Computed values

r²SCAN run on tetragonal Sc3Ru2Ni (P4/mmm, tetragonal) finished: lattice constant a = 3.204 Å, lattice constant c = 9.393 Å, density = 6.815 g/cm³, mean distance to the nearest neighbour = 2.734 Å, mean distance from Ru to its 14 nearest neighbours = 2.939 Å
r2SCAN+rVV10 run on HfSTe (C2/m) finished: lattice constant a = 13.65 Å, lattice constant b = 3.761 Å, lattice constant c = 6.541 Å, density = 6.689 g/cm³, mean distance to the nearest neighbour = 2.654 Å, β of the conventional cell = 91.90 °
r²SCAN run on dolomite (CaMgC2O6), uniaxially strained by +0.5% along [0001] finished: lattice constant a = 4.812 Å, lattice constant c = 15.98 Å, density = 2.867 g/cm³, mean distance to the nearest neighbour = 1.478 Å, shortest distance from O to its first shell of neighbours = 1.290 Å, longest distance from O to its first shell of neighbours = 1.290 Å; vs experiment: unstrained CaMgC2O6 (dolomite, R-3): a = 4.81, c = 16.01 Å, density 2.84 g/cm³ (293 K)
r²SCAN run on Ni3Sn-type LaAl3 finished: lattice constant a = 6.720 Å, lattice constant c = 4.595 Å, density = 4.063 g/cm³, mean distance to the nearest neighbour = 2.865 Å, shortest distance from Al to another atom = 2.736 Å; vs experiment: a = 6.667, c = 4.616 Å (Ni3Sn type, X-ray powder diffraction), density 4.12 g/cm³ (X-ray density)
r²SCAN run on 2H-SiC (P63mc), -1.5% biaxial strain in the (11-20) plane finished: lattice constant a = 3.044 Å, lattice constant c = 4.971 Å, density = 3.306 g/cm³, mean distance to the nearest neighbour = 1.862 Å, shortest distance from C to its first shell of neighbours = 1.862 Å, longest distance from C to its first shell of neighbours = 1.873 Å; vs experiment: unstrained SiC (α (2H), P63mc): density 3.18 g/cm³ (single crystal, whiskers); unstrained SiC (α, hexagonal, P63mc): a = 3.082, c = 5.039 Å
r2SCAN+rVV10 run on trigonal HfMoS3Te (P3m1, trigonal), under biaxial strain of +0.8% in the (0001) plane finished: lattice constant a = 3.473 Å, lattice constant c = 12.63 Å, density = 6.271 g/cm³, mean distance to the nearest neighbour = 2.544 Å, shortest distance from S to its first shell of neighbours = 2.451 Å, longest distance from S to its first shell of neighbours = 2.554 Å
HSE run on orthorhombic Zn3Cd2In2S8 (F222, orthorhombic) finished: lattice constant a = 11.03 Å, lattice constant b = 11.19 Å, lattice constant c = 11.40 Å, density = 4.284 g/cm³, mean distance to the nearest neighbour = 2.375 Å, shortest distance from Zn to its first shell of neighbours = 2.311 Å
r²SCAN run on monoclinic Cu2HfSe3 (C2/m, monoclinic) finished: lattice constant a = 19.15 Å, lattice constant b = 3.856 Å, lattice constant c = 6.839 Å, density = 7.187 g/cm³, mean distance to the nearest neighbour = 2.437 Å, β of the conventional cell = 96.83 °
r²SCAN run on trigonal SrZn2Bi2 (P-3m1, trigonal) finished: lattice constant a = 4.634 Å, lattice constant c = 7.860 Å, density = 7.229 g/cm³, mean distance to the nearest neighbour = 2.912 Å
r²SCAN run on orthorhombic MgRuGa (Pmmm, orthorhombic) finished: lattice constant a = 2.953 Å, lattice constant b = 4.022 Å, lattice constant c = 4.559 Å, density = 5.984 g/cm³, mean distance to the nearest neighbour = 2.568 Å
r²SCAN run on Sn3Pb2Si3 (Amm2) finished: lattice constant a = 4.392 Å, lattice constant b = 8.760 Å, lattice constant c = 12.64 Å, density = 5.834 g/cm³, mean distance to the nearest neighbour = 2.597 Å, shortest distance from Sn to its first shell of neighbours = 2.642 Å
GGA-PBEsol run on monoclinic KBr2 (C2/m, monoclinic), under biaxial strain of +4.5% in the (100) plane finished: lattice constant a = 8.244 Å, lattice constant b = 5.127 Å, lattice constant c = 12.52 Å, density = 2.670 g/cm³, mean distance to the nearest neighbour = 2.910 Å, shortest distance from K to its first shell of neighbours = 3.242 Å
r²SCAN run on monoclinic ordered PbCdS1.5Te0.5 (Pm, monoclinic), uniaxially strained by +1.5% along [010] finished: lattice constant a = 7.344 Å, lattice constant b = 4.363 Å, lattice constant c = 7.621 Å, density = 5.873 g/cm³, mean distance to the nearest neighbour = 2.627 Å, shortest distance from Pb to its first shell of neighbours = 2.747 Å
r²SCAN run on hexagonal Pt2Te (P63/mmc, hexagonal), uniaxially strained by +3% along [1-100] finished: lattice constant a = 3.987 Å, lattice constant c = 8.756 Å, density = 14.56 g/cm³, mean distance to the nearest neighbour = 2.698 Å, shortest distance from Pt to its first shell of neighbours = 2.698 Å, longest distance from Pt to its first shell of neighbours = 2.898 Å
r²SCAN run on ferroelectric LiTaO3, P = 10 GPa finished: lattice constant a = 5.012 Å, lattice constant c = 13.58 Å, density = 7.953 g/cm³, mean distance to the nearest neighbour = 1.908 Å, shortest distance from Li to its first shell of neighbours = 1.945 Å, longest distance from Li to its first shell of neighbours = 2.206 Å; vs experiment: LiTaO3 (R3c) at ambient pressure: a = 5.152, c = 13.778 Å (stoichiometric composition), density 7.465 g/cm³ (congruent, 48.5% Li/(Li+Ta), bulk)
r²SCAN run on tetragonal ordered LiIn0.5Al0.5Se2 (I-4, tetragonal) finished: lattice constant a = 5.931 Å, lattice constant c = 11.24 Å, density = 3.959 g/cm³, mean distance to the nearest neighbour = 2.461 Å, mean distance from Se to its 4 nearest neighbours = 2.527 Å
r²SCAN run on cubic VFe3 (Pm-3m, cubic), uniaxially strained by +1% along [111] (remark: doubtful) finished: lattice constant a = 3.623 Å, density = 7.633 g/cm³, mean distance to the nearest neighbour = 2.545 Å, shortest distance from V to its first shell of neighbours = 2.545 Å, longest distance from V to its first shell of neighbours = 2.578 Å, mean transverse strain = -0.898 %
r²SCAN run on InGa5N6 (P3m1) finished: lattice constant a = 3.238 Å, lattice constant c = 15.91 Å, density = 6.293 g/cm³, mean distance to the nearest neighbour = 1.957 Å
GGA-PBEsol run on orthorhombic TaNb5 (Cmmm, orthorhombic) finished: lattice constant a = 4.620 Å, lattice constant b = 9.865 Å, lattice constant c = 4.622 Å, density = 10.18 g/cm³, mean distance to the nearest neighbour = 2.828 Å
r²SCAN run on rhombohedral Ga3BP4 (R3m, rhombohedral), uniaxially strained by +1% along [0001] finished: lattice constant a = 3.699 Å, lattice constant c = 36.91 Å, density = 3.917 g/cm³, mean distance to the nearest neighbour = 2.214 Å, shortest distance from Ga to its first shell of neighbours = 2.309 Å, longest distance from Ga to its first shell of neighbours = 2.369 Å
r²SCAN run on rhombohedral In3Se (R-3m, rhombohedral) finished: lattice constant a = 3.990 Å, lattice constant c = 23.25 Å, density = 6.580 g/cm³, mean distance to the nearest neighbour = 2.968 Å
r²SCAN run on orthorhombic ordered ZnS0.4Se0.6 (Imm2, orthorhombic), uniaxially strained by -2.4% along [010] finished: lattice constant a = 3.926 Å, lattice constant b = 19.17 Å, lattice constant c = 5.631 Å, density = 4.921 g/cm³, mean distance to the nearest neighbour = 2.363 Å, shortest distance from S to its first shell of neighbours = 2.321 Å
r²SCAN run on orthorhombic NbAuLi (Cmme, orthorhombic), P = 9 GPa finished: lattice constant a = 3.965 Å, lattice constant b = 3.965 Å, lattice constant c = 11.37 Å, density = 11.03 g/cm³, mean distance to the nearest neighbour = 2.636 Å, shortest distance from Nb to its first shell of neighbours = 2.804 Å
r2SCAN+D3(BJ) run on Sn2Pt2S6TeSe (Cm) finished: lattice constant a = 11.52 Å, lattice constant b = 7.387 Å, lattice constant c = 8.514 Å, density = 6.316 g/cm³, mean distance to the nearest neighbour = 2.454 Å, β of the conventional cell = 131.8 °
r2SCAN+D3(BJ) run on Sn2O3 (C2/m), +1% biaxial strain in the (001) plane finished: lattice constant a = 14.72 Å, lattice constant b = 3.246 Å, lattice constant c = 7.960 Å, density = 5.915 g/cm³, mean distance to the nearest neighbour = 2.074 Å, shortest distance from O to its first shell of neighbours = 2.037 Å
r²SCAN run on cubic PdCu4Sb (F-43m, cubic), P = 12 GPa finished: lattice constant a = 6.752 Å, density = 10.41 g/cm³, mean distance to the nearest neighbour = 2.519 Å, shortest distance from Cu to its first shell of neighbours = 2.379 Å, longest distance from Cu to its first shell of neighbours = 2.395 Å, change in volume = -6.968 %
r²SCAN run on tetragonal BaMg2P2 (I4/mmm, tetragonal) finished: lattice constant a = 4.231 Å, lattice constant c = 13.42 Å, density = 3.425 g/cm³, mean distance to the nearest neighbour = 2.768 Å
r²SCAN run on Li4CuNBrCl (Imm2), -0.5% biaxial strain in the (010) plane finished: lattice constant a = 3.630 Å, lattice constant b = 6.139 Å, lattice constant c = 11.69 Å, density = 2.814 g/cm³, mean distance to the nearest neighbour = 2.092 Å, shortest distance from Li to its first shell of neighbours = 1.974 Å
r²SCAN run on tetragonal Mg2AgAlSe4 (I-42m, tetragonal), under biaxial strain of +1.6% in the (001) plane finished: lattice constant a = 6.092 Å, lattice constant c = 11.06 Å, density = 4.039 g/cm³, mean distance to the nearest neighbour = 2.481 Å, shortest distance from Al to its first shell of neighbours = 2.398 Å, longest distance from Al to its first shell of neighbours = 2.398 Å
r²SCAN run on rhombohedral Rb2InAsI6 (R3, rhombohedral), P = 1 GPa finished: lattice constant a = 8.425 Å, lattice constant c = 20.02 Å, density = 4.544 g/cm³, mean distance to the nearest neighbour = 3.067 Å, mean distance from the As site to its 6 nearest neighbours = 2.871 Å
GGA-PBEsol run on trigonal MgZn2S2Se (P3m1, trigonal), under biaxial strain of +1% in the (0001) plane finished: lattice constant a = 3.959 Å, lattice constant c = 9.574 Å, density = 3.810 g/cm³, mean distance to the nearest neighbour = 2.360 Å, shortest distance from Se to its first shell of neighbours = 2.439 Å, longest distance from Se to its first shell of neighbours = 2.577 Å
r²SCAN run on scheelite-type CaWO4, uniaxially strained by +1% along [001] finished: lattice constant a = 5.231 Å, lattice constant c = 11.45 Å, density = 6.100 g/cm³, mean distance to the nearest neighbour = 1.900 Å, shortest distance from Ca to its first shell of neighbours = 2.454 Å, longest distance from Ca to its first shell of neighbours = 2.463 Å; vs experiment: unstrained CaWO4 (I41/a): a = 5.243, c = 11.374 Å (diffraction), density 6.06 g/cm³ (phosphor)